Simulation summary

Compound  Space group  Case  Functional  Remark  Result  expt.
orthorhombic MgZnS<sub>2</sub> (magnesium zinc sulfide)  Pmc2<sub>1</sub>  uniaxial strain ε = -1.2% along [010]  r2SCAN  -  volume 21.0 Å³ per atom  -
trigonal Zr<sub>2</sub>PdMn<sub>3</sub>Al<sub>2</sub> intermetallic  P3m1  ferromagnetic configuration  r2SCAN  -  volume 17.4 Å³ per atom  -
delafossite copper indium oxide  -  -  PBEsol  doubtful  static dielectric constant 8.8  -
orthorhombic SbNiO<sub>3</sub>  Pnma  -  PET-OMat-S (machine-learned potential)  not the ground state; without LO-TO splitting  highest zone-center phonon frequency 551 cm⁻¹  -
trigonal ZrP<sub>2</sub>O<sub>6</sub>H<sub>2</sub>  P-3m1  (0001) biaxial strain, ε = +0.8%  rev-vdW-DF2  -  volume 12.7 Å³ per atom  unstrained ZrP2O6H2 (P-3m1): volume = 12.89 Å³/atom (diffraction)
hexagonal CaZnSi (calcium zinc silicide)  P6<sub>3</sub>/mmc  (0001) biaxial strain, ε = -2.25%  r2SCAN  -  lattice constant a 4.103 Å; lattice constant c 8.461 Å; density 3.596 g/cm³; mean distance to the nearest neighbour 2.638 Å; shortest distance from Zn to its first shell of neighbours 2.369 Å; longest distance from Zn to its first shell of neighbours 2.369 Å  -
rhombohedral Al<sub>2</sub>PAs  R-3m  -  PBEsol  -  bulk modulus 71 GPa  -
rhombohedral ScHf<sub>2</sub>Fe<sub>9</sub> intermetallic  R-3m  -  OFR2  -  density of states within about 0.4 eV of the Fermi level 0.776 states/eV per atom; spin polarisation near the Fermi level 1.68 %; largest spin moment on one atom 2.389 μB  -
VPt2S6  R-3  spins alternating (10-11) planes  rVV10  -  largest spin moment on one atom 1.137 μB  -
rhombohedral Sr<sub>2</sub>PtZn intermetallic  R3m  -  PET-MAD-S 1.6 (machine-learned potential)  -  elastic constant C44 13.31 GPa; Poisson's ratio (Hill average) 0.305; longitudinal speed of sound in a polycrystal 3.171 km/s; transverse speed of sound in a polycrystal 1.680 km/s; elastic Debye temperature 173.7 K  -
monoclinic PbSi<sub>6</sub>CGe<sub>6</sub>  Cm  (001) biaxial strain, ε = -1%  PBEsol  -  energy relative to the unstrained cell 2.287 meV/atom; mean in-plane stress, positive in tension -1.778 GPa  -
Sn2BiInSe2S3  Cm  -  PET-OMat-S (machine-learned potential)  -  volume 28.0 Å³ per atom  -